According to HSE, a neutral Ba vacancy in BaCa2LaNi (P4/mmm) (30-atom cell) has an electronic DOS in a window of about ±0.4 eV centered on the Fermi energy of 0.747 states/eV per atom.

According to r2SCAN+SOC, the B_C defect (site 1 of 3) in Ti2W2AlC3 (P63mc) (16.7% B substitution) has an electronic DOS in a window of about ±0.4 eV centered on the Fermi energy of 0.243 states/eV per atom.

According to r2SCAN+rVV10, the (100) surface of SrIr2In2 (P4/nmm) (4.5 Å film) has an electronic DOS in a window of about ±0.2 eV centered on the Fermi energy of 0.460 states/eV per atom.

According to r²SCAN, a (0001)-oriented hcp Co surface (film 13.9 angstroms in thickness) has a surface energy σ of 2.26 J m-2. In the lab, Co (β (HCP), P63/mmc) shows a mean surface energy of 2.1 J/m².

At the HSE level, the As_N defect (next to 3 Al and 3 Y) in Y3Sc2Al2N7 (C2/m) (on 1 of 21 sublattice sites) (remark: doubtful: it includes the strain energy of another functional's geometry) shows a substitution energy of 2.91 eV.

At the GGA-PBEsol level, S substituting for O (site 1 of 4) in BaH2Cu3V2O10 (C2/m) (1 in 20) (remark: not the ground state; doubtful) shows a substitution energy of 1.91 eV.

According to optPBE-vdW, the (010) surface of In2Al2AsSb3 (P1) (4.4 Å film) (remark: doubtful: it includes the strain energy of another functional's geometry) has a surface energy σ of 0.46 J m-2.

According to GGA-PBEsol, the Cu_Mn defect in Sr2MnTe2F2 (P-4m2) (on 1 of 4 sublattice sites) (remark: doubtful: the moment doesn't fit the electron count, so bands are partly filled on this k-mesh) has a total spin moment per cell of 4.222 Bohr magnetons and a maximum local spin moment of 3.964 Bohr magnetons.

According to HISS+SOC, the S_Se defect in CdInGaSe2Te2 (C2) (on 1 of 10 sublattice sites) has a calculated max. energy gap near E_F of 1.999 eV and a calculated gap between the highest occupied and lowest unoccupied levels of 1.999 eV.

At the GGA-PBEsol level, epsilon-Ti2N (P42/mnm) shows an average volume per atom of 12.0 Å³ per atom. Experiment gives it a volume of 12.37 Å³/atom (diffraction).

At the r²SCAN level, Zr2NbCN2 (P-3m1) shows a ΔE_f of -1.40 eV per atom.

According to r²SCAN, the S_Se defect in TiSe (P-6m2) (on 1 of 18 sublattice sites) has a lattice parameter a of 3.410 Å, a lattice parameter c of 3.371 Å, a mean distance between the dopant and its 6 nearest neighbours of 2.537 Å and a relative change in mean atomic volume of -0.734 %.

According to r²SCAN, Sc4ZrNi5 (P4/mmm) has a ΔE_f of -0.45 eV per atom.

At the PET-OMat-S (machine-learned potential) level, Mg2Pt6B (Fm-3m) shows a bulk modulus B_0 of 182 GPa.

According to HISS, a (11-20)-oriented RaGaAs surface (P3m1) (film 10.9 angstroms in thickness) has a valence band maximum below the vacuum level of 3.24 eV.

According to PBEsol+DMFT, the Sn_Ta defect (site 1 of 2) in HfTa2MoC4 (I-4m2) (25% Sn substitution) has a long-time d-shell moment in the paramagnet (maximum over sites) of 0.101 Bohr magnetons and a highest instantaneous on-site magnetic moment of the d electrons of 1.735 Bohr magnetons.

According to GGA-PBEsol, Nb3WMo2 (Imma) has a Debye temperature Θ_D from the average sound velocity of 370.7 K.

At the GGA-PBEsol level, Sc substituting for Y (site 1 of 2) in Y6AsN2S2 (C2/m) (1 in 24) shows an electronic DOS in a window of about ±0.4 eV centered on the Fermi energy of 0.373 states/eV per atom.

At the PET-MAD-S 1.6 (machine-learned potential) level, Sc2AlN3 (P21/m) (remark: without LO-TO splitting) shows a top zone-centre optical mode of 744 cm^-1.

According to GGA-PBEsol, a (10-10)-oriented BaAu5 surface (P6/mmm) (film 4.0 angstroms in thickness) has a vacuum work function of 4.79 eV.

According to HSE, a (11-20) slab of Mg2LaZn2Sn2 (ca. 9 Å thick, in the ordered crystal's own setting, outermost Mg sites occupied by In) has a calculated E_gap of 0.00 eV.

At the PET-OMat-S (machine-learned potential) level, ScHfRuIr (Imm2) shows a VRH shear modulus G of 90.35 GPa, a Hill-averaged Young's modulus of 232.3 GPa, a ν_H of 0.285, a longitudinal acoustic velocity (polycrystalline average) of 4.876 km s⁻¹, a shear sound speed (polycrystalline) of 2.672 km s⁻¹ and a Debye temperature Θ_D from the average sound velocity of 345.3 K.

At the HSE level, the (10-11) surface of ilmenite-type ZnSnO3 (R-3) (4.4 Å film) shows a calculated minimum direct energy gap of 3.333 eV. Experiment gives bulk ZnSnO3 (R-3) an optical gap of 3.7 eV (at an unstated temperature, by optical absorption).

According to HSE, the neutral V_K defect in KMg2Cd2As3 (R-3m) (vs. pure elements, 32 atoms/cell) (remark: doubtful: it includes the strain energy of another functional's geometry) has a defect formation enthalpy ΔH_f of 2.52 eV.